Simulation summary

Task: estimate the r2SCAN meta-GGA result for Y2CuSe (space group Cmcm).
Answer: bulk modulus 77 GPa

Task: estimate the r2SCAN meta-GGA result for ErPdGa (space group Pnma).
Answer: bulk modulus 109 GPa

Task: estimate the r2SCAN meta-GGA result for HfGe2 (space group Cmcm).
Answer: bulk modulus 122 GPa

Q: What does r2SCAN meta-GGA give for Ca4AsI5 (space group C2/m)?
A: The bulk modulus is 20 GPa.

Q: What does r2SCAN meta-GGA give for TaNb₅ (space group Cmmm)?
A: The bulk modulus is 180 GPa.

Task: estimate the r2SCAN meta-GGA result for FeB (space group Cmcm).
Answer: bulk modulus 256 GPa
In the lab, FeB (Pnma) shows a bulk modulus of 248 GPa (powder, X-ray diffraction in a diamond anvil cell to 24 GPa).

Task: estimate the r2SCAN meta-GGA result for K₂SrCdSb₂ (space group Pmc2₁).
Answer: bulk modulus 25 GPa

Q: What does r2SCAN meta-GGA give for L21 Fe₂VSi?
A: The bulk modulus is 209 GPa.

Task: estimate the r2SCAN meta-GGA result for TiNiP (space group Pnma).
Answer: bulk modulus 205 GPa

Q: What does r2SCAN+rVV10 give for Ca₂Al₂Sn₂O₉ (space group Pbcn)?
A: The bulk modulus is 136 GPa.

Task: estimate the r2SCAN+U result for CuCdF₄ (space group I4/mcm).
Answer: bulk modulus 104 GPa

Task: estimate the r2SCAN+rVV10 result for B3 BeSe.
Answer: bulk modulus 81 GPa
Experimentally, it has a bulk modulus of 92.2 GPa.

Q: What does r2SCAN meta-GGA give for Co₂₃B₆ (space group Fm3̄m)?
A: The bulk modulus is 232 GPa.

Task: estimate the r2SCAN meta-GGA result for NaYS₂ (space group R3̄m).
Answer: bulk modulus 49 GPa

Task: estimate the r2SCAN+U result for La₃MoO₆ (space group R3̄).
Answer: bulk modulus 124 GPa

Q: What does r2SCAN meta-GGA give for Ca₅Y₃Se₈ (space group R3̄m)?
A: The bulk modulus is 63 GPa.

Q: What does r2SCAN meta-GGA give for 4H-BaRuO3 (space group P63/mmc) (no spin)?
A: The bulk modulus is 137 GPa.

Task: estimate the r2SCAN+rVV10 result for RbSm₂Ag₃Se₅ (space group Cmcm).
Answer: bulk modulus 45 GPa

Q: What does r2SCAN meta-GGA give for BaAl(BO₃)F₂ (space group P6₃/m)?
A: The bulk modulus is 79 GPa.

Q: What does r2SCAN meta-GGA give for MgAs₂ (space group Pna2₁)?
A: The bulk modulus is 48 GPa.

Task: estimate the r2SCAN meta-GGA result for CsSrH3 (space group Pm-3m).
Answer: bulk modulus 21 GPa

Q: What does r2SCAN meta-GGA give for MnFeAl (space group P6₃/mmc)?
A: The bulk modulus is 136 GPa.

Task: estimate the r2SCAN+U result for SrCu₃Mn₄O₁₂ (space group Im3̄).
Answer: bulk modulus 213 GPa

Q: What does r2SCAN+rVV10 give for Rb2KAlO3 (space group C2/m)?
A: The bulk modulus is 47 GPa.